DFT results

We ran RPA@PBEsol on trigonal Cr2Fe (P-3m1, no. 164) (remark: doubtful: it includes the strain energy of another functional's geometry) and found that its ΔE relative to Fmmm is 70.69 meV per atom.

We ran HISS on KMnCl3 (Pm-3m) (-3% biaxial strain in the (111) plane) and found that its cell volume per atom is 24.6 Å3/atom.

When monoclinic Ga3Al3Sb2PAs3 (Cm, no. 8) (+1.5% strain applied along the [100] axis) is calculated with PBEsol, the theoretical min. direct gap is 0.976 eV.

We ran PBEsol on rhombohedral lithium azide (R-3m, no. 166) and found that its εs is 8.8.

When monoclinic Ga2Al4P5As (Cm, no. 8) ((001) in-plane biaxial strain of +2%) is calculated with HSE06@PBE, the theoretical band gap is 2.02 eV.

When cubic Fr2TeCl6 (Fm-3m, no. 225) is calculated with LAK, the strong-absorption onset (α = 10 μm⁻¹) is 3.190 eV, the reflectance R at λ = 589 nm is 13.24 %, the index of refraction n for 589 nm light is 2.144, the 589 nm extinction coefficient is 0.000, the index of refraction n for 193 nm light is 0.361 and the 193 nm extinction coefficient is 0.909.

When rhombohedral SrZrPI (R3m, no. 160) is calculated with r2SCAN, the unit cell dimension a is 4.102 angstrom, the lattice parameter c is 22.75 angstrom, the crystal density is 5.060 g/cm³ and the mean NN distance is 2.847 angstrom.

Experiment gives Gd3SbO3 (C2/m) a = 13.272, b = 3.897, c = 11.878 Å (293 K, X-ray diffraction, on the paper's own axes). We ran PBEsol on monoclinic Gd3SbO3 (C2/m, no. 12) (at p = 20 GPa) (remark: not the ground state) and found that its unit cell dimension a is 12.24 angstrom, its b-axis lattice constant is 3.869 angstrom, its lattice parameter c is 10.98 angstrom, its crystal density is 9.631 g/cm³, its mean NN distance is 2.266 angstrom and its min. Gd–1NN distance is 2.078 angstrom.

When trigonal In3NAs2 (P3m1, no. 156) (at p = 3 GPa) is calculated with SCAN+rVV10, the electronic density of states near the Fermi level (within about 0.4 eV) is 0.105 states/eV per atom.

Experiment gives unstrained Ta2N (hexagonal, P63/mmc) a band gap of 0 eV (metallic, no gap). When β-tantalum heminitride (-2.4% strain applied along the [1-100] axis) is calculated with HSE12, the theoretical band gap is 0.00 eV.

We ran PBEsol on tetragonal YPdAl5 (P4/mmm, no. 123) (remark: without LO-TO splitting) and found that its highest-frequency Γ mode without LO–TO splitting is 335 cm-1.

We ran HISS on monoclinic ScMnBr5 (C2/c, no. 15) and found that its cell volume per atom is 33.9 Å3/atom.

We ran PET-MAD-S 1.6 (machine-learned potential) on monoclinic K2PbBr4 (C2/m, no. 12) and found that its formation enthalpy is -1.70 eV per atom.

When monoclinic ZnCdGe2P2As2 (C2, no. 5) is calculated with HSE06, the min. Zn–1NN distance is 2.423 angstrom and the d_max from Zn to its first coordination shell is 2.479 angstrom.

When a two-dimensional structure of ordered W0.5Mo0.5O3 (both in-plane lattice constants changed by -0.8%) is calculated with HSE12s (remark: doubtful), the valence band maximum below the vacuum level is 9.56 eV.

When TaRuFeIn (F-43m) is calculated with AM05, the formation enthalpy is -0.18 eV per atom.